Q: What does r2SCAN meta-GGA give for Ba2MgAu3 (space group Pmmn)?
A: The average volume per atom is 29.0 Å^3/atom.

Task: estimate the r2SCAN+U+rVV10 result for CsCu3O4 (space group P4/mmm, #123).
Answer: average volume per atom 17.5 Å^3/atom

Q: What does DFT (PBEsol) give for IrTe2 (space group P-3m1)?
A: The average volume per atom is 23.8 Å^3/atom.
When IrTe2 (C2) is measured, the volume is 23.77 Å³/atom (100 K, diffraction).

Q: What does r2SCAN+rVV10 give for Pb2Ta2O7 (lead pyrotantalate) (space group C2, #5)?
A: The average volume per atom is 13.6 Å^3/atom.

Q: What does r2SCAN meta-GGA give for Zr2Nb2C3As (space group R-3m)?
A: The average volume per atom is 13.7 Å^3/atom.

Task: estimate the r2SCAN meta-GGA result for V9Mn8Fe2 (space group I4/mmm, #139).
Answer: average volume per atom 13.0 Å^3/atom

Q: What does r2SCAN meta-GGA give for KSr4Al3(BO3)6 (space group R-3, #148)?
A: The average volume per atom is 11.1 Å^3/atom.

Q: What does r2SCAN+U give for monoclinic strontium cobalt tungstate?
A: The average volume per atom is 12.5 Å^3/atom.
As measured, Sr2CoWO6 (P21/c) has a volume of 12.39 Å³/atom (diffraction).

Task: estimate the r2SCAN meta-GGA result for Ba12Cu10Zr11O39 (space group P-42m, #111).
Answer: average volume per atom 15.2 Å^3/atom

Q: What does HSE06 hybrid DFT give for SrAu2TiO4 (space group C2/c)?
A: The average volume per atom is 15.1 Å^3/atom.

Task: estimate the r2SCAN meta-GGA result for TaGe (space group P213, #198).
Answer: average volume per atom 16.7 Å^3/atom

Q: What does r2SCAN meta-GGA give for AlTi8Sn7F48 (space group P4/mmm, #123)?
A: The average volume per atom is 19.0 Å^3/atom.

Q: What does r2SCAN meta-GGA give for Mo4InB4 (space group Pmmn, #59)?
A: The average volume per atom is 11.9 Å^3/atom.

Q: What does r2SCAN meta-GGA give for antifluorite dimagnesium germanide?
A: The average volume per atom is 21.5 Å^3/atom.

Task: estimate the r2SCAN meta-GGA result for Ni2InO4 (space group Fd-3m, #227).
Answer: average volume per atom 10.9 Å^3/atom

Q: What does r2SCAN meta-GGA give for LiBC (lithium borocarbide) (space group P63/mmc, #194)?
A: The average volume per atom is 7.6 Å^3/atom.

Q: What does r2SCAN+U give for Li2PbW3O12 (space group P2/c)?
A: The average volume per atom is 11.6 Å^3/atom.

Q: What does r2SCAN meta-GGA give for AlNb3O6 (space group P6322, #182)?
A: The average volume per atom is 11.0 Å^3/atom.

Q: What does r2SCAN+rVV10 give for Ag2BeSiSe2S2 (space group Pc, #7)?
A: The average volume per atom is 20.4 Å^3/atom.

Q: What does r2SCAN+rVV10 give for Zr2FeNiSb2 (space group I-42d, #122)?
A: The average volume per atom is 18.6 Å^3/atom.

Task: estimate the r2SCAN+rVV10 result for MgSc7In8Te16 (space group C2/m, #12).
Answer: average volume per atom 29.9 Å^3/atom

Q: What does r2SCAN meta-GGA give for MoOsB4 (space group P-6m2, #187)?
A: The average volume per atom is 9.2 Å^3/atom.

Q: What does r2SCAN+U give for Ca7BeMn8Te8O48 (space group P1, #1)?
A: The average volume per atom is 12.3 Å^3/atom.

Q: What does r2SCAN meta-GGA give for Ba2LaFe3O8 (space group P4/mmm, #123)?
A: The average volume per atom is 13.4 Å^3/atom.